First-principles data

[HSE06 hybrid DFT] rhombohedral CsTiO(OH)3 (space group R-3m, no. 166): computed band gap = 6.49 eV
[DFT (PBEsol)] orthorhombic La2Ni2In (space group Cmmm, no. 65): formation energy per atom = -0.44 eV/atom
[r2SCAN meta-GGA] orthorhombic-I ZrO2: G-modulus = 112 GPa, elastic modulus (E) = 288 GPa [lab value: ZrO2 (monoclinic, P21/c): shear modulus = 96.3 GPa (polycrystal, 298 K); ZrO2 (phase not stated): Young's modulus = 205 GPa (298 K, typical structural ceramic)]
[r2SCAN+rVV10] tetragonal KLiAgSbS4 (space group I-4, no. 82), (103) surface: surface energy = 0.44 J/m^2
[r2SCAN meta-GGA] CaTi2Nb4N10 (space group P21/m): formation energy per atom = -1.29 eV/atom
[r2SCAN meta-GGA] cubic Dy2Hf2O7 (space group Fd-3m, no. 227), (331) surface: surface energy = 1.31 J/m^2
[r2SCAN+U+rVV10] CuCrO4 (space group P21/m): theoretical density = 4.24 g/cm^3, formation energy with respect to competing phases = -24 meV/atom
[r2SCAN meta-GGA] monoclinic CuAlSi2O6 (space group C2/c, no. 15): theoretical density = 4.04 g/cm^3, crystal binding energy relative to isolated atoms = 6.01 eV/atom
[r2SCAN meta-GGA] monoclinic ordered Ta0.8Nb0.2Re (space group Pm, no. 6): total magnetic moment per atom = 0.00 Bohr magnetons per atom
[HSE06 hybrid DFT] monoclinic ordered Ga0.5Al1.5O3 (space group Pc, no. 7): computed direct gap E_g^dir = 6.26 eV, computed E_g^SOC = 6.26 eV [lab value: Ga0.5Al1.5O3 (alloy, R-3c): band gap = 7.88 eV (film, XPS energy-loss onset)]
[r2SCAN+U] HfV2O7 (space group Pa-3): K_0 = 78 GPa
[HSE06 hybrid DFT] tetragonal AuAlTe2 (space group I-42d, no. 122): computed band gap = 1.13 eV
[r2SCAN meta-GGA] CaCrB4 (space group Cmmm): atomic volume = 10.0 Å^3/atom
[r2SCAN meta-GGA] Ti3Co4Be7Si (space group R-3m): total magnetic moment per atom = 0.13 Bohr magnetons per atom
[r2SCAN meta-GGA] monoclinic CoNi3Pt2 (space group C2/m, no. 12): atomic volume = 12.5 Å^3/atom
[r2SCAN meta-GGA] rhombohedral Re3C2 (space group R-3m, no. 166): computed band gap = 0.00 eV